First-principles data

At the Vashishta (force field) level, zinc-blende InP (F-43m) (at 2 GPa) shows a volume of 24.6 Å³ per atom. Measurements on InP (F-43m) at ambient pressure find a volume of 25.41 Å³/atom (diffraction).

At the GGA-PBEsol level, TaC2 (P6/mmm) (on the lattice of TaB2) shows a near-Fermi-level density of states (DOS, window half-width ≈ 0.2 eV) of 0.480 states/eV per atom and an average electron speed at the Fermi level of 7.951 10⁵ m/s.

According to GGA-PBEsol, tetragonal NbCu2Ir (P4/mmm) (on the lattice of NbRu2Ir) has a near-Fermi-level density of states (DOS, window half-width ≈ 0.2 eV) of 0.984 states/eV per atom, an average electron speed at the Fermi level of 3.219 10⁵ m/s, an intraband plasma frequency ωp (isotropic average) of 5.010 eV, an ab-plane unscreened plasma frequency of 5.575 eV, a c-axis unscreened plasma energy of 3.622 eV and a direction-averaged resistivity scaling figure of merit (ρ0λ) of 7.970 10⁻¹⁶ Ω m².

According to PET-MAD-S 1.6 (machine-learned potential), W2PtAl5 (P4/mmm) (remark: without LO-TO splitting) has a top zone-centre optical mode of 359 cm-1.